Relaxed structures from a DFT study of Co on Ge's site in GeSe (Pnma)

They can include metastable forms and reference structures, such as a clean host or a free molecule. Learned potentials proposed many of the starting structures, and made any amorphous part.

A periodic cell (CoGe23Se24, charge +1), relaxed in r2SCAN+rVV10 with forces of up to 0.18 eV/Å left:
48
Lattice="0 -3.7969 -9.0978 0 -11.3908 0 -10.9665 0 -4.5489" pbc="T T T"
Ge -9.813 -10.454 -13.029
Ge -9.847 -6.597 -13.013
Co -10.398 -14.204 -12.68
Se -9.553 -12.394 -11.371
Se -9.417 -8.523 -11.391
Se -9.544 -4.658 -11.381
Ge -6.965 -4.593 -11.05
Ge -6.986 -12.361 -11.033
Ge -6.878 -8.494 -10.997
Ge -1.19 -8.541 -9.558
Se -7.106 -10.442 -9.324
Se -7.071 -6.546 -9.34
Se -7.107 -2.794 -9.255
Se -3.508 -12.409 -9.022
Se -3.677 -8.576 -9.021
Se -3.449 -4.758 -9.039
Ge -9.554 -10.42 -8.767
Ge -9.522 -6.569 -8.763
Ge -9.554 -2.885 -8.709
Ge -4.091 -10.512 -7.391
Ge -4.085 -6.643 -7.41
Ge -3.936 -2.909 -7.418
Se -9.37 -12.346 -7.076
Se -9.353 -8.496 -7.099
Se -9.263 -4.747 -6.992
Se -1.67 -10.421 -6.676
Se -1.671 -6.682 -6.671
Se -1.471 -2.85 -6.719
Ge -6.878 -4.704 -6.215
Ge -7.118 -12.139 -6.067
Ge -7.092 -8.669 -6.067
Ge -1.264 -12.289 -5.005
Ge -1.202 -4.812 -4.996
Ge -1.389 -8.55 -4.948
Se -7.373 -6.621 -4.571
Se -7.405 -2.791 -4.571
Se -3.756 -12.429 -4.493
Se -8.119 -10.397 -4.491
Se -3.862 -8.579 -4.428
Se -3.683 -4.773 -4.359
Ge -4.097 -10.541 -2.79
Ge -4.059 -6.701 -2.695
Ge -3.991 -2.861 -2.705
Se -1.564 -10.459 -2.325
Se -1.537 -6.703 -2.091
Se -1.467 -2.819 -2.141
Ge -1.061 -8.723 -0.572
Ge -0.968 -0.818 -0.603

A periodic cell (CoGe23Se24, charge +1, net moment 2 μB), relaxed in r2SCAN+rVV10 with forces of up to 0.18 eV/Å left:
48
Lattice="0 -3.7969 -9.0978 0 -11.3908 0 -10.9665 0 -4.5489" pbc="T T T"
Ge -9.707 -10.427 -13.061
Ge -9.747 -6.671 -13.043
Co -9.998 -14.252 -12.534
Se -9.253 -8.541 -11.394
Se -9.376 -12.266 -11.345
Se -9.389 -4.83 -11.338
Ge -6.873 -12.3 -10.928
Ge -6.733 -8.492 -10.872
Ge -6.875 -4.674 -10.942
Ge -1.277 -8.562 -9.618
Se -7.089 -10.396 -9.198
Se -7.011 -6.579 -9.188
Se -7.112 -2.801 -9.236
Se -3.689 -12.395 -9.06
Se -3.761 -8.582 -9.054
Se -3.631 -4.783 -9.074
Ge -9.56 -10.397 -8.691
Ge -9.486 -6.606 -8.705
Ge -9.566 -2.847 -8.657
Ge -4.154 -10.506 -7.401
Ge -4.131 -6.68 -7.411
Ge -4.005 -2.911 -7.411
Se -9.312 -12.315 -7.032
Se -9.316 -8.493 -6.999
Se -9.284 -4.737 -6.982
Se -1.489 -2.847 -6.772
Se -1.686 -10.422 -6.726
Se -1.68 -6.667 -6.729
Ge -6.85 -4.704 -6.269
Ge -6.95 -12.222 -6.138
Ge -6.949 -8.615 -6.139
Ge -1.294 -12.289 -5.06
Ge -1.274 -4.78 -5.052
Ge -1.396 -8.539 -5.018
Se -7.238 -6.609 -4.597
Se -7.275 -2.824 -4.597
Se -3.782 -12.4 -4.529
Se -7.746 -10.443 -4.536
Se -3.87 -8.569 -4.498
Se -3.746 -4.753 -4.485
Ge -4.135 -10.506 -2.828
Ge -4.147 -6.669 -2.815
Ge -4.08 -2.873 -2.799
Se -1.654 -10.453 -2.301
Se -1.662 -6.658 -2.206
Se -1.587 -2.858 -2.21
Ge -1.229 -8.585 -0.604
Ge -1.169 -0.904 -0.611

A periodic cell (CoGe23Se24, charge +1, net moment 4 μB), relaxed in r2SCAN+rVV10 with forces of up to 0.13 eV/Å left:
48
Lattice="0 -3.7969 -9.0978 0 -11.3908 0 -10.9665 0 -4.5489" pbc="T T T"
Ge -9.781 -10.441 -13.029
Ge -9.779 -6.654 -13.018
Co -10.174 -14.254 -12.6
Se -9.395 -12.29 -11.371
Se -9.29 -8.546 -11.391
Se -9.382 -4.816 -11.341
Ge -6.888 -12.308 -10.961
Ge -6.878 -4.669 -10.983
Ge -6.776 -8.486 -10.901
Ge -1.24 -8.54 -9.591
Se -7.078 -2.817 -9.259
Se -7.056 -10.41 -9.238
Se -7.015 -6.574 -9.223
Se -3.666 -12.38 -9.053
Se -3.611 -4.774 -9.061
Se -3.721 -8.572 -9.033
Ge -9.529 -10.428 -8.722
Ge -9.491 -6.626 -8.727
Ge -9.534 -2.857 -8.695
Ge -4.128 -10.495 -7.384
Ge -4.1 -6.671 -7.386
Ge -4.042 -2.901 -7.415
Se -9.304 -12.339 -7.055
Se -9.323 -8.519 -7.024
Se -9.272 -4.74 -7.022
Se -1.663 -10.432 -6.695
Se -1.644 -6.66 -6.714
Se -1.538 -2.841 -6.744
Ge -6.853 -4.723 -6.253
Ge -6.933 -12.215 -6.156
Ge -6.948 -8.628 -6.156
Ge -1.301 -12.299 -5.018
Ge -1.361 -8.537 -4.993
Ge -1.255 -4.77 -5.037
Se -7.797 -10.445 -4.575
Se -7.317 -6.625 -4.618
Se -7.319 -2.816 -4.621
Se -3.796 -12.397 -4.514
Se -3.843 -8.559 -4.482
Se -3.721 -4.755 -4.447
Ge -4.142 -10.495 -2.824
Ge -4.091 -6.675 -2.772
Ge -4.057 -2.866 -2.767
Se -1.651 -10.441 -2.293
Se -1.603 -6.654 -2.175
Se -1.554 -2.829 -2.175
Ge -1.218 -8.589 -0.586
Ge -1.164 -0.873 -0.596

A periodic cell (CoGe23Se24, charge +3), relaxed in r2SCAN+rVV10 with forces of up to 0.14 eV/Å left:
48
Lattice="0 -3.7969 -9.0978 0 -11.3908 0 -10.9665 0 -4.5489" pbc="T T T"
Ge -10.045 -10.461 -12.897
Ge -10.068 -6.61 -12.894
Co -10.32 -14.224 -12.596
Se -9.485 -12.445 -11.322
Se -9.384 -8.534 -11.342
Se -9.468 -4.632 -11.343
Ge -6.927 -12.317 -11.053
Ge -6.896 -4.588 -11.083
Ge -6.838 -8.459 -11.025
Se -7.035 -10.397 -9.346
Se -6.998 -6.501 -9.347
Se -7.001 -2.775 -9.297
Se -3.491 -12.393 -9.063
Se -3.456 -4.767 -9.065
Se -3.642 -8.579 -9.036
Ge -9.484 -10.415 -8.796
Ge -9.44 -6.563 -8.776
Ge -9.435 -2.862 -8.722
Ge -3.904 -2.892 -7.46
Ge -4.057 -10.519 -7.414
Ge -4.051 -6.652 -7.418
Se -9.339 -12.32 -7.109
Se -9.328 -8.486 -7.14
Se -9.258 -4.72 -7.047
Se -1.432 -2.849 -6.758
Se -1.622 -6.658 -6.655
Se -1.634 -10.435 -6.635
Ge -7.049 -12.234 -6.058
Ge -6.883 -4.737 -6.114
Ge -7.072 -8.646 -6.028
Ge -1.275 -12.302 -4.957
Ge -1.22 -4.77 -4.975
Ge -1.369 -8.537 -4.919
Se -7.52 -2.813 -4.554
Se -3.775 -12.416 -4.511
Se -8.041 -10.434 -4.511
Se -3.847 -8.579 -4.462
Se -7.523 -6.637 -4.547
Se -3.692 -4.772 -4.431
Ge -4.098 -10.522 -2.812
Ge -4.015 -2.874 -2.76
Ge -4.05 -6.696 -2.748
Se -1.57 -10.468 -2.349
Se -1.539 -6.679 -2.156
Se -1.498 -2.834 -2.18
Ge -1.06 -8.684 -0.634
Ge -1.014 -0.86 -0.639
Ge -1.191 -4.754 -0.522

A periodic cell (CoGe23Se24, net moment 1 μB), relaxed in r2SCAN+rVV10 with forces of up to 0.15 eV/Å left:
48
Lattice="0 -3.7969 -9.0978 0 -11.3908 0 -10.9665 0 -4.5489" pbc="T T T"
Ge -9.676 -10.44 -13.095
Ge -9.697 -6.65 -13.05
Co -10.255 -14.27 -12.589
Se -9.461 -12.306 -11.402
Se -9.282 -8.553 -11.421
Se -9.422 -4.816 -11.347
Ge -6.951 -12.349 -10.983
Ge -6.901 -4.69 -10.966
Ge -6.772 -8.519 -10.87
Ge -1.241 -8.548 -9.581
Se -7.129 -2.824 -9.252
Se -7.114 -10.453 -9.228
Se -7.039 -6.606 -9.189
Se -3.633 -12.381 -9.044
Se -3.736 -8.554 -9.05
Se -3.521 -4.741 -9.042
Ge -9.585 -10.411 -8.715
Ge -9.522 -6.599 -8.74
Ge -9.577 -2.879 -8.696
Ge -4.142 -10.487 -7.394
Ge -4.094 -6.643 -7.4
Ge -3.949 -2.883 -7.399
Se -9.351 -12.347 -7.058
Se -9.364 -8.508 -7.011
Se -9.28 -4.75 -6.988
Se -1.682 -10.405 -6.721
Se -1.654 -6.666 -6.72
Se -1.443 -2.852 -6.743
Ge -6.852 -4.712 -6.306
Ge -7.052 -12.152 -6.102
Ge -7.054 -8.697 -6.11
Ge -1.238 -12.269 -5.058
Ge -1.389 -8.537 -5.002
Ge -1.219 -4.804 -5.028
Se -7.22 -6.618 -4.619
Se -7.25 -2.822 -4.612
Se -3.728 -12.405 -4.526
Se -7.972 -10.45 -4.468
Se -3.87 -8.56 -4.495
Se -3.694 -4.741 -4.445
Ge -4.117 -10.51 -2.828
Ge -4.12 -6.668 -2.794
Ge -4.014 -2.852 -2.761
Se -1.623 -10.423 -2.321
Se -1.622 -6.654 -2.18
Se -1.51 -2.817 -2.156
Ge -1.159 -8.607 -0.591
Ge -1.046 -0.805 -0.601

A periodic cell (CoGe23Se24, net moment 3 μB), relaxed in r2SCAN+rVV10 with forces of up to 0.15 eV/Å left:
48
Lattice="0 -3.7969 -9.0978 0 -11.3908 0 -10.9665 0 -4.5489" pbc="T T T"
Ge -9.634 -10.404 -13.093
Ge -9.659 -6.646 -13.097
Co -10.015 -14.23 -12.589
Se -9.413 -12.238 -11.369
Se -9.266 -8.511 -11.422
Se -9.403 -4.814 -11.367
Ge -6.921 -12.284 -10.904
Ge -6.901 -4.675 -10.912
Ge -6.769 -8.484 -10.831
Ge -1.316 -8.564 -9.574
Se -7.125 -10.395 -9.161
Se -7.151 -2.797 -9.218
Se -7.066 -6.586 -9.148
Se -3.672 -4.782 -9.056
Se -3.738 -12.404 -9.031
Se -3.8 -8.588 -9.035
Ge -9.606 -10.389 -8.655
Ge -9.556 -6.6 -8.662
Ge -9.604 -2.845 -8.642
Ge -4.179 -10.506 -7.362
Ge -4.156 -6.683 -7.383
Ge -4.039 -2.92 -7.377
Se -9.345 -12.322 -7.004
Se -9.351 -8.488 -6.948
Se -9.293 -4.726 -6.943
Se -1.51 -2.867 -6.762
Se -1.689 -10.443 -6.743
Se -1.688 -6.687 -6.747
Ge -6.839 -4.689 -6.299
Ge -6.96 -12.187 -6.181
Ge -6.96 -8.592 -6.181
Ge -1.298 -12.313 -5.063
Ge -1.252 -4.816 -5.069
Ge -1.38 -8.566 -5.039
Se -7.763 -10.417 -4.572
Se -7.181 -6.588 -4.607
Se -7.207 -2.8 -4.612
Se -3.789 -12.424 -4.521
Se -3.865 -8.575 -4.506
Se -3.732 -4.77 -4.468
Ge -4.163 -10.512 -2.839
Ge -4.157 -6.688 -2.811
Ge -4.087 -2.894 -2.784
Se -1.685 -10.453 -2.273
Se -1.671 -6.675 -2.162
Se -1.589 -2.861 -2.174
Ge -1.277 -8.602 -0.559
Ge -1.215 -0.899 -0.578

A periodic cell (CoGe23Se24, charge +2, net moment 1 μB), relaxed in r2SCAN+rVV10 with forces of up to 0.19 eV/Å left:
48
Lattice="0 -3.7969 -9.0978 0 -11.3908 0 -10.9665 0 -4.5489" pbc="T T T"
Ge -9.808 -10.432 -12.982
Ge -9.833 -6.658 -12.992
Co -10.096 -14.248 -12.484
Se -9.426 -12.256 -11.269
Se -9.344 -8.521 -11.328
Se -9.441 -4.806 -11.301
Ge -6.896 -4.635 -10.959
Ge -6.884 -12.289 -10.945
Ge -6.796 -8.474 -10.891
Se -7.022 -10.384 -9.205
Se -6.993 -6.555 -9.202
Se -7.085 -2.778 -9.233
Se -3.638 -12.37 -9.06
Se -3.599 -4.786 -9.061
Se -3.671 -8.586 -9.035
Ge -9.484 -10.398 -8.737
Ge -9.452 -6.604 -8.723
Ge -9.549 -2.844 -8.686
Ge -4.156 -10.494 -7.408
Ge -4.121 -6.684 -7.416
Ge -4.038 -2.893 -7.446
Se -9.357 -12.297 -7.06
Se -9.348 -8.495 -7.034
Se -9.316 -4.734 -6.997
Se -1.705 -10.445 -6.673
Se -1.695 -6.7 -6.67
Se -1.531 -2.865 -6.746
Ge -6.895 -4.694 -6.235
Ge -7.031 -12.191 -6.109
Ge -7.007 -8.595 -6.091
Ge -1.323 -12.321 -5.023
Ge -1.397 -8.573 -4.97
Ge -1.285 -4.796 -5.035
Se -7.354 -6.58 -4.552
Se -7.376 -2.793 -4.571
Se -3.817 -12.443 -4.505
Se -7.87 -10.397 -4.499
Se -3.879 -8.604 -4.463
Se -3.766 -4.781 -4.477
Ge -4.16 -10.546 -2.813
Ge -4.166 -6.701 -2.807
Ge -4.121 -2.918 -2.79
Se -1.675 -10.454 -2.297
Se -1.672 -6.665 -2.219
Se -1.613 -2.849 -2.22
Ge -1.189 -8.573 -0.632
Ge -1.202 -4.753 -0.56
Ge -1.143 -0.905 -0.624

A periodic cell (CoGe23Se24, charge -1), relaxed in r2SCAN+rVV10 with forces of up to 0.14 eV/Å left:
48
Lattice="0 -3.7969 -9.0978 0 -11.3908 0 -10.9665 0 -4.5489" pbc="T T T"
Ge -10.04 -10.432 -13.012
Ge -10.033 -6.637 -12.944
Co -10.426 -14.262 -12.572
Se -9.441 -8.56 -11.386
Se -9.547 -12.321 -11.35
Se -9.497 -4.801 -11.273
Ge -6.993 -12.336 -11.117
Ge -6.952 -4.7 -11.098
Ge -6.859 -8.522 -11.048
Se -7.062 -10.451 -9.357
Se -7.042 -2.82 -9.359
Se -7.015 -6.635 -9.323
Se -3.146 -12.342 -9.106
Se -3.475 -8.536 -9.031
Se -3.182 -4.704 -9.017
Ge -9.497 -6.64 -8.921
Ge -9.501 -2.88 -8.863
Ge -9.54 -10.464 -8.834
Ge -3.921 -10.543 -7.497
Ge -3.783 -2.794 -7.504
Ge -3.9 -6.585 -7.422
Se -9.315 -4.772 -7.168
Se -9.343 -12.379 -7.139
Se -9.352 -8.547 -7.123
Se -1.599 -10.378 -6.578
Se -1.422 -2.841 -6.589
Se -1.591 -6.649 -6.51
Ge -6.98 -4.735 -6.27
Ge -7.147 -12.169 -6.032
Ge -7.154 -8.724 -6.025
Ge -1.267 -12.272 -4.901
Ge -1.401 -8.526 -4.809
Se -7.57 -6.624 -4.65
Ge -1.365 -4.809 -4.624
Se -7.578 -2.854 -4.633
Se -3.775 -12.354 -4.467
Se -3.89 -4.705 -4.549
Se -8.178 -10.468 -4.418
Se -3.888 -8.591 -4.383
Ge -4.079 -6.612 -2.769
Ge -4.022 -2.866 -2.767
Ge -3.947 -10.512 -2.655
Se -1.603 -6.613 -2.376
Se -1.42 -10.423 -2.341
Se -1.531 -2.805 -2.338
Ge -1.099 -4.727 -0.798
Ge -0.534 -8.935 -0.384
Ge -0.636 -0.572 -0.416

A periodic cell (CoGe23Se24, charge +1), relaxed in HSE06:
48
Lattice="0 -3.7969 -9.0978 0 -11.3908 0 -10.9665 0 -4.5489" pbc="T T T"
Ge -9.8 -10.446 -13.033
Ge -9.832 -6.598 -13.033
Co -10.394 -14.199 -12.657
Se -9.566 -12.398 -11.367
Se -9.413 -8.513 -11.4
Se -9.56 -4.644 -11.383
Ge -7.02 -12.364 -11.02
Ge -6.89 -8.494 -10.983
Ge -7.005 -4.592 -11.045
Ge -1.201 -8.556 -9.541
Se -7.163 -10.445 -9.316
Se -7.101 -6.544 -9.333
Se -7.14 -2.801 -9.253
Se -3.496 -12.413 -9.022
Se -3.68 -8.57 -9.04
Se -3.434 -4.754 -9.045
Ge -9.6 -10.399 -8.739
Ge -9.54 -6.57 -8.735
Ge -9.579 -2.877 -8.696
Ge -4.072 -10.504 -7.397
Ge -4.057 -6.643 -7.414
Ge -3.926 -2.911 -7.417
Se -9.386 -12.339 -7.069
Se -9.367 -8.483 -7.069
Se -9.286 -4.734 -6.977
Se -1.65 -10.416 -6.695
Se -1.648 -6.687 -6.691
Se -1.466 -2.859 -6.72
Ge -6.911 -4.696 -6.206
Ge -7.143 -12.118 -6.062
Ge -7.116 -8.678 -6.054
Ge -1.222 -12.276 -5.025
Ge -1.364 -8.552 -4.972
Ge -1.167 -4.833 -5.012
Se -7.363 -6.624 -4.553
Se -7.399 -2.778 -4.557
Se -3.701 -12.434 -4.502
Se -8.145 -10.4 -4.472
Se -3.83 -8.581 -4.441
Se -3.637 -4.783 -4.365
Ge -4.061 -10.546 -2.807
Ge -4.033 -6.71 -2.708
Ge -3.96 -2.869 -2.719
Se -1.552 -10.463 -2.345
Se -1.527 -6.718 -2.085
Se -1.455 -2.832 -2.132
Ge -1.079 -8.724 -0.593
Ge -1.002 -0.828 -0.63

A periodic cell (CoGe23Se24, charge +1, net moment 2 μB), relaxed in HSE06 with forces of up to 0.11 eV/Å left:
48
Lattice="0 -3.7969 -9.0978 0 -11.3908 0 -10.9665 0 -4.5489" pbc="T T T"
Ge -9.772 -10.411 -13.014
Ge -9.801 -6.654 -13.001
Co -10.187 -14.228 -12.588
Se -9.287 -8.526 -11.37
Se -9.405 -12.249 -11.335
Se -9.4 -4.812 -11.321
Ge -6.895 -4.641 -10.98
Ge -6.911 -12.286 -10.945
Ge -6.772 -8.469 -10.885
Ge -1.281 -8.568 -9.573
Se -7.128 -2.79 -9.254
Se -7.087 -10.383 -9.219
Se -7.028 -6.546 -9.225
Se -3.631 -4.797 -9.069
Se -3.682 -12.406 -9.044
Se -3.752 -8.597 -9.038
Ge -9.541 -10.387 -8.711
Ge -9.48 -6.592 -8.723
Ge -9.566 -2.826 -8.677
Ge -4.133 -10.514 -7.377
Ge -4.118 -6.692 -7.394
Ge -4.046 -2.929 -7.414
Se -9.321 -12.306 -7.048
Se -9.313 -8.484 -7.034
Se -9.275 -4.72 -7.009
Se -1.682 -10.444 -6.711
Se -1.675 -6.675 -6.719
Se -1.565 -2.86 -6.719
Ge -6.869 -4.7 -6.229
Ge -6.975 -12.204 -6.121
Ge -6.968 -8.602 -6.122
Ge -1.308 -12.303 -5.023
Ge -1.373 -8.555 -5.013
Ge -1.269 -4.802 -5.031
Se -7.313 -6.603 -4.582
Se -7.344 -2.801 -4.586
Se -3.785 -12.418 -4.516
Se -7.793 -10.417 -4.54
Se -3.843 -8.577 -4.488
Se -3.728 -4.782 -4.443
Ge -4.15 -10.514 -2.84
Ge -4.113 -6.701 -2.781
Ge -4.051 -2.885 -2.774
Se -1.67 -10.465 -2.31
Se -1.633 -6.684 -2.159
Se -1.563 -2.859 -2.175
Ge -1.251 -8.632 -0.592
Ge -1.197 -0.902 -0.609

A periodic cell (CoGe23Se24, net moment 3 μB), relaxed in HSE06 with forces of up to 0.12 eV/Å left:
48
Lattice="0 -3.7969 -9.0978 0 -11.3908 0 -10.9665 0 -4.5489" pbc="T T T"
Ge -9.657 -10.393 -13.086
Ge -9.682 -6.642 -13.083
Co -9.975 -14.212 -12.563
Se -9.283 -8.508 -11.427
Se -9.414 -12.178 -11.326
Se -9.399 -4.852 -11.323
Ge -6.932 -12.263 -10.89
Ge -6.906 -4.691 -10.903
Ge -6.792 -8.49 -10.826
Ge -1.32 -8.565 -9.584
Se -7.066 -6.596 -9.15
Se -7.182 -2.793 -9.228
Se -7.127 -10.387 -9.148
Se -3.68 -4.793 -9.065
Se -3.748 -12.399 -9.047
Se -3.794 -8.59 -9.033
Ge -9.55 -6.61 -8.668
Ge -9.607 -10.379 -8.645
Ge -9.621 -2.848 -8.634
Ge -4.151 -10.509 -7.362
Ge -4.132 -6.681 -7.384
Ge -4.014 -2.921 -7.391
Se -9.355 -12.328 -6.998
Se -9.353 -8.479 -6.937
Se -9.287 -4.731 -6.949
Se -1.672 -6.694 -6.751
Se -1.511 -2.864 -6.753
Se -1.676 -10.443 -6.746
Ge -6.854 -4.682 -6.281
Ge -6.98 -12.202 -6.182
Ge -6.967 -8.574 -6.179
Ge -1.276 -12.306 -5.068
Ge -1.242 -4.82 -5.075
Ge -1.368 -8.566 -5.042
Se -7.721 -10.411 -4.577
Se -7.209 -6.584 -4.601
Se -7.241 -2.797 -4.599
Se -3.764 -12.416 -4.529
Se -3.845 -8.585 -4.504
Se -3.724 -4.779 -4.481
Ge -4.146 -10.521 -2.851
Ge -4.148 -6.689 -2.824
Ge -4.073 -2.897 -2.807
Se -1.676 -10.463 -2.278
Se -1.672 -6.671 -2.176
Se -1.592 -2.87 -2.194
Ge -1.309 -8.587 -0.58
Ge -1.237 -0.938 -0.6

A periodic cell (CoGe23Se24, charge +3), relaxed in HSE06:
48
Lattice="0 -3.7969 -9.0978 0 -11.3908 0 -10.9665 0 -4.5489" pbc="T T T"
Ge -10.042 -10.463 -12.901
Ge -10.047 -6.612 -12.912
Co -10.324 -14.217 -12.608
Se -9.482 -12.443 -11.324
Se -9.393 -8.528 -11.345
Se -9.48 -4.624 -11.342
Ge -6.932 -12.309 -11.064
Ge -6.926 -4.585 -11.098
Ge -6.856 -8.45 -11.036
Se -7.08 -10.392 -9.362
Se -7.037 -6.501 -9.369
Se -7.032 -2.772 -9.313
Se -3.484 -12.393 -9.055
Se -3.452 -4.765 -9.064
Se -3.621 -8.579 -9.035
Ge -9.511 -10.4 -8.787
Ge -9.459 -6.567 -8.766
Ge -9.452 -2.854 -8.718
Ge -3.892 -2.895 -7.455
Ge -4.035 -10.511 -7.409
Ge -4.02 -6.656 -7.421
Se -9.352 -12.311 -7.109
Se -9.342 -8.482 -7.133
Se -9.264 -4.713 -7.047
Se -1.608 -6.665 -6.651
Se -1.425 -2.853 -6.74
Se -1.619 -10.428 -6.641
Ge -6.898 -4.739 -6.106
Ge -7.074 -12.222 -6.042
Ge -7.091 -8.65 -6.019
Ge -1.244 -12.293 -4.968
Ge -1.192 -4.79 -4.971
Ge -1.347 -8.544 -4.93
Se -3.732 -12.432 -4.513
Se -8.052 -10.43 -4.481
Se -3.815 -8.58 -4.459
Se -7.55 -6.64 -4.539
Se -7.54 -2.814 -4.543
Se -3.659 -4.776 -4.424
Ge -4.067 -10.533 -2.825
Ge -3.992 -2.883 -2.76
Ge -4.027 -6.7 -2.749
Se -1.558 -10.468 -2.351
Se -1.532 -6.692 -2.152
Se -1.494 -2.842 -2.174
Ge -1.083 -8.683 -0.632
Ge -1.038 -0.858 -0.646
Ge -1.186 -4.76 -0.522

A periodic cell (CoGe23Se24, charge +3, net moment 2 μB), relaxed in HSE06:
48
Lattice="0 -3.7969 -9.0978 0 -11.3908 0 -10.9665 0 -4.5489" pbc="T T T"
Ge -9.961 -10.428 -12.901
Ge -9.96 -6.645 -12.91
Co -10.234 -14.228 -12.516
Se -9.39 -12.253 -11.264
Se -9.34 -8.523 -11.303
Se -9.398 -4.812 -11.267
Ge -6.87 -12.257 -11.008
Ge -6.802 -8.441 -10.989
Ge -6.883 -4.624 -11.036
Se -6.984 -10.343 -9.291
Se -6.956 -6.529 -9.288
Se -7.031 -2.764 -9.301
Se -3.578 -12.379 -9.07
Se -3.54 -4.793 -9.076
Se -3.574 -8.586 -9.032
Ge -9.417 -10.39 -8.785
Ge -9.386 -6.588 -8.778
Ge -9.467 -2.814 -8.734
Ge -4.049 -2.903 -7.478
Ge -4.087 -10.496 -7.427
Ge -4.061 -6.68 -7.429
Se -9.31 -12.277 -7.11
Se -9.299 -8.484 -7.117
Se -9.271 -4.714 -7.083
Se -1.584 -2.862 -6.701
Se -1.667 -10.454 -6.628
Se -1.644 -6.695 -6.643
Ge -6.889 -4.723 -6.177
Ge -6.987 -12.219 -6.082
Ge -6.98 -8.596 -6.067
Ge -1.32 -12.335 -4.97
Ge -1.273 -4.785 -4.999
Ge -1.377 -8.569 -4.933
Se -7.489 -6.599 -4.567
Se -7.486 -2.807 -4.588
Se -3.805 -12.449 -4.494
Se -7.852 -10.403 -4.519
Se -3.851 -8.608 -4.458
Se -3.73 -4.797 -4.439
Ge -4.149 -10.551 -2.821
Ge -4.09 -6.717 -2.771
Ge -4.072 -2.918 -2.772
Se -1.665 -10.465 -2.332
Se -1.604 -6.679 -2.218
Se -1.574 -2.849 -2.225
Ge -1.156 -8.608 -0.662
Ge -1.115 -0.907 -0.664
Ge -1.133 -4.761 -0.588

A periodic cell (CoGe23Se24, net moment 1 μB), relaxed in HSE06:
48
Lattice="0 -3.7969 -9.0978 0 -11.3908 0 -10.9665 0 -4.5489" pbc="T T T"
Ge -9.692 -10.411 -13.087
Ge -9.745 -6.654 -13.046
Co -10.08 -14.23 -12.488
Se -9.419 -12.21 -11.353
Se -9.298 -8.536 -11.416
Se -9.417 -4.858 -11.309
Ge -6.933 -12.296 -10.927
Ge -6.794 -8.504 -10.856
Ge -6.913 -4.689 -10.949
Ge -1.281 -8.563 -9.6
Se -7.119 -10.408 -9.188
Se -7.051 -6.603 -9.176
Se -7.168 -2.809 -9.245
Se -3.665 -12.387 -9.055
Se -3.584 -4.774 -9.066
Se -3.748 -8.573 -9.048
Ge -9.588 -10.397 -8.682
Ge -9.517 -6.625 -8.712
Ge -9.603 -2.86 -8.686
Ge -4.126 -10.495 -7.382
Ge -4.095 -6.657 -7.401
Ge -3.9 -2.898 -7.41
Se -9.366 -12.34 -7.031
Se -9.359 -8.505 -6.961
Se -9.286 -4.74 -6.998
Se -1.39 -2.849 -6.774
Se -1.663 -10.42 -6.745
Se -1.651 -6.682 -6.742
Ge -6.875 -4.698 -6.291
Ge -7.061 -12.162 -6.095
Ge -7.035 -8.669 -6.084
Ge -1.199 -12.282 -5.081
Ge -1.187 -4.811 -5.072
Ge -1.36 -8.553 -5.025
Se -3.693 -12.409 -4.556
Se -7.237 -6.597 -4.604
Se -7.306 -2.81 -4.608
Se -3.834 -8.576 -4.512
Se -3.675 -4.753 -4.508
Se -7.882 -10.437 -4.425
Ge -4.083 -10.523 -2.854
Ge -4.127 -6.661 -2.85
Ge -4.029 -2.873 -2.831
Se -1.624 -10.438 -2.307
Se -1.656 -6.655 -2.206
Se -1.558 -2.865 -2.212
Ge -1.22 -8.564 -0.602
Ge -1.127 -0.922 -0.64

A periodic cell (CoGe23Se24, net moment 3 μB), relaxed in HSE06 with forces of up to 0.12 eV/Å left:
48
Lattice="0 -3.7969 -9.0978 0 -11.3908 0 -10.9665 0 -4.5489" pbc="T T T"
Ge -9.669 -10.405 -13.074
Ge -9.699 -6.648 -13.058
Co -10.032 -14.225 -12.527
Se -9.28 -8.523 -11.411
Se -9.401 -12.193 -11.318
Se -9.38 -4.852 -11.312
Ge -6.918 -12.276 -10.893
Ge -6.887 -4.691 -10.919
Ge -6.78 -8.49 -10.838
Ge -1.293 -8.565 -9.603
Se -7.111 -10.389 -9.164
Se -7.052 -6.595 -9.157
Se -7.153 -2.807 -9.228
Se -3.716 -12.391 -9.056
Se -3.634 -4.795 -9.079
Se -3.758 -8.583 -9.038
Ge -9.586 -10.391 -8.654
Ge -9.532 -6.617 -8.685
Ge -9.597 -2.852 -8.665
Ge -4.126 -10.502 -7.37
Ge -4.104 -6.672 -7.394
Ge -3.993 -2.921 -7.415
Se -9.341 -12.348 -7.019
Se -9.344 -8.483 -6.952
Se -9.282 -4.727 -6.972
Se -1.651 -10.437 -6.754
Se -1.643 -6.69 -6.757
Se -1.482 -2.859 -6.773
Ge -6.864 -4.691 -6.272
Ge -6.986 -12.194 -6.164
Ge -6.977 -8.591 -6.164
Ge -1.234 -12.3 -5.083
Ge -1.21 -4.813 -5.09
Ge -1.343 -8.56 -5.044
Se -7.775 -10.421 -4.568
Se -7.22 -6.592 -4.594
Se -7.263 -2.797 -4.606
Se -3.73 -12.409 -4.549
Se -3.823 -8.584 -4.517
Se -3.691 -4.774 -4.5
Ge -4.115 -10.52 -2.862
Ge -4.14 -6.682 -2.845
Ge -4.054 -2.885 -2.833
Se -1.648 -10.451 -2.297
Se -1.664 -6.666 -2.197
Se -1.573 -2.868 -2.208
Ge -1.28 -8.576 -0.593
Ge -1.189 -0.93 -0.624
